Computed values

Measurements on unstrained ClNa (Fm-3m) find a volume of 22.42 Å³/atom (295 K, diffraction). According to rSCAN, rock salt ClNa (Fm-3m) (biaxially strained by +1.6% in the (110) plane) has a volume per atom of 22.0 Å^3/atom.
At the Hartree-Fock level, Ca2SrWO6 (C2/m) shows a volume per atom of 14.4 Å^3/atom.
According to AM05, trigonal CScTeY (P-3m1) (with the lattice vectors of YScCSe) has a near-Fermi-level density of states (DOS, window half-width ≈ 0.2 eV) of 0.205 states/eV per atom.
According to DFT-r2SCAN, Sc3Te (Cmcm) has a bulk modulus K of 69 GPa.
At the DFT-PBEsol level, DyAg3Ga2 (P6/mmm) shows a theoretical density of 9.088 g/cm³, a mean nearest-neighbor separation of 2.759 angstrom, a unit-cell parameter a of 5.566 angstrom, a cell parameter along the c axis of 4.260 angstrom and an Ag-site bond length averaged over the 8 nearest neighbours of 2.726 angstrom.
At the evGW0@r2SCAN level, tetragonal BeCdSSe (P-4m2) shows a computed Eg of 3.12 eV.
Experiment gives Co2LaSi2 (I4/mmm) a volume of 16.27 Å³/atom (diffraction). According to HISS, ThCr2Si2-type Co2LaSi2 (I4/mmm) has a volume per atom of 15.6 Å^3/atom.
At the DFT-HSE06 level, Y2RhAgAl4 (Amm2) shows a near-Fermi-level density of states (DOS, window half-width ≈ 0.2 eV) of 0.354 states/eV per atom.
According to DFT-PBEsol, tetragonal LaNNiSi (P4/nmm) has a bulk modulus K of 150 GPa.
According to GAM, tetragonal ordered Hg0.75Zn0.25S (I-42m) has a computed minimum direct band gap of 0.307 eV.
According to DFT-PBEsol, orthorhombic Ni5Pb (Cmmm) has a volume per atom of 12.2 Å^3/atom.
At the DFT-r2SCAN level, monoclinic CrNi10V (C2/m) (remark: doubtful) shows a volume per atom of 10.8 Å^3/atom.
Experiment gives BeO (bromellite, P63mc) a band gap of 10.2 eV. According to r2SCAN+D3(BJ)-ATM, BeO (P42/mnm) has a computed minimum direct band gap of 8.180 eV.
According to DFT (LDA), Zr2Cu4ZnAl (P-3m1) has a computed Eg of 0.00 eV.
According to PET-MAD-S 1.6+D3(BJ) (machine-learned potential), hexagonal At2HLa (P63/mmc) has a bulk modulus K of 26 GPa.
At the SevenNet-0 (machine-learned potential) level, In2SbGaAlAs5 (Cm) (+4.5% uniaxial strain along [001], other dimensions held) (remark: without LO-TO splitting) shows a highest-frequency Γ mode without LO–TO splitting of 282 cm-1.
According to DFT-r2SCAN, InAl5P6 (C222) has a ΔHf of -0.68 eV per atom.
According to DFT-r2SCAN, tetragonal Fe2Pd3Zn (P4/mmm) has a unit-cell parameter a of 2.760 angstrom, a cell parameter along the c axis of 10.87 angstrom, a theoretical density of 9.957 g/cm³, a mean nearest-neighbor separation of 2.658 angstrom and a mean nearest-neighbour (NN) distance of zinc for a coordination number of 12 of 2.682 angstrom.
At the HSEsol+SOC level, cubic Al2BPt6 (Fm-3m) (with the lattice vectors of Rh6Al2B) shows a near-Fermi-level density of states (DOS, window half-width ≈ 0.2 eV) of 0.287 states/eV per atom.
At the rVV10 level, hexagonal Mo2ReSe2Te4 (P-6m2) shows a volume per atom of 25.7 Å^3/atom.
According to rVV10, trigonal MoSe3TeW (P3m1) has a lowest optical phonon frequency at Γ (imaginary shown as negative) of 21.88 cm-1.
As measured, unstrained FeV (CsCl type, ordered, Pm-3m) has an ordered moment of 1.14 μB (for Fe, approximate, derived from sublattice moments of 80% ordered sample). According to HLE17, CsCl-type FeV (biaxially strained by -2% in the (001) plane) (remark: doubtful) has a near-Fermi-level density of states (DOS, window half-width ≈ 0.2 eV) of 1.083 states/eV per atom, an average Fermi velocity of 3.967 10⁵ m/s and a maximum spin magnetic moment on a single atom of 2.465 Bohr magnetons.
According to PBEsol+DMFT, monoclinic S3SeSnTi (Pm) has a maximum long-time d-shell magnetic moment in the paramagnetic phase of 0.018 Bohr magnetons, a maximum instantaneous local moment of a d shell of 1.420 Bohr magnetons and a QP mass enhancement of 1.019.
According to DFT-r2SCAN, MgTe (Fm-3m) has a mean κ_lat (T = 300 K) of 4.929 W/m-K and a κl,avg (300 K, no isotope scattering) of 5.013 W/m-K.